First-principles data

rhombohedral Mg3MnO4 in #166 / r²SCAN+U / E_form: -2.77 eV/atom
rhombohedral La2Mg2Y in #166, spin-orbit: if heavy / isotropic Eliashberg theory in r²SCAN / superconducting Tc within the isotropic approximation to Eliashberg theory: 0.8 K
tetragonal Au4CsGa4 in #87, (310) surface / r2SCAN / work function: 3.46 eV
CsAu2Cd2 in I4/mmm, (116) surface / r²SCAN+rVV10 / work function: 3.08 eV
monoclinic Cs2SnTe3 in #12 / HSE06 / atomic volume: 50.7 Å³/atom
trigonal C2NO2Y6 in #164 / r2SCAN / ρλ figure of merit: 27.4 10⁻¹⁶ Ω m² / resistivity × electron MFP, best axis: 20.1 10⁻¹⁶ Ω m² / highest ρλ among the transport axes: 96.9 10⁻¹⁶ Ω m² / spin polarization of the current (negative for minority spin): 1 %
monoclinic As6BeZn8 in #4 / r²SCANh / calculated direct gap Eg^dir: 0.80 eV / density: 5.80 g/cc / energy relative to the most stable decomposition products: 28 meV atom⁻¹
tetragonal PbPoSn2Te2 in #139 / HSE06 with spin-orbit coupling / Rashba character of the spin texture around the conduction band minimum in HSE06: 0.00 % / HSE06 VBM valley splitting: 0.000 meV / HSE06+SOC band gap indirectness (E_dir − Eg): 0.16 eV
hexagonal O8Sn3Zn2 in #186 / HSE06 / E_form: -1.56 eV/atom
Be5Si3 in P3m1 / PBEsol / E_form: 0.33 eV/atom
triclinic Nb2Se9 in #2 / TASK / calculated TASK band gap indirectness (E_dir − Eg): 0.04 eV
hexagonal NZr in #194 / r2SCAN / minimum over directions of the r2SCAN phonon-limited resistivity ρ at 300 K: 18.28 μΩ cm / resistivity ratio of the least conductive to the most conductive direction at the r2SCAN level: 2.63 / phonon contribution to the electrical resistivity at 77 K (Ziman formula): 2.13 μΩ cm / phonon-limited (1/ρ)(dρ/dT) at T = 300 K from r2SCAN: 0.458 % per K / r2SCAN Drude scattering time τ at 300 K: 29.0 fs / intraband plasma energy at the r2SCAN level: 2.33 eV; vs experiment: NZr (Fm-3m): plasma energy = 8.08 eV (film, Drude-Lorentz fit to a published dielectric function)
LiPd2As in Fm-3m / PBEsol / density: 8.86 g/cc / energy relative to the most stable decomposition products: 24 meV atom⁻¹ / total density of states (TDOS) at EF: 0.53 per eV per atom
rhombohedral LaN7Sm2Th4 in #166 / r2SCAN / atomic volume: 17.2 Å³/atom
tetragonal AlCuS2 in #92 / HSE06 / atomic volume: 19.6 Å³/atom; vs experiment: AlCuS2 (I-42d): volume = 18.38 Å³/atom (diffraction)
tetragonal CuMoTi2 in #129 / r2SCAN / density: 7.00 g/cc / energy relative to the most stable decomposition products: 23 meV atom⁻¹ / cohesive energy (E_coh): 4.84 eV/atom / total density of states (TDOS) at EF: 0.90 per eV per atom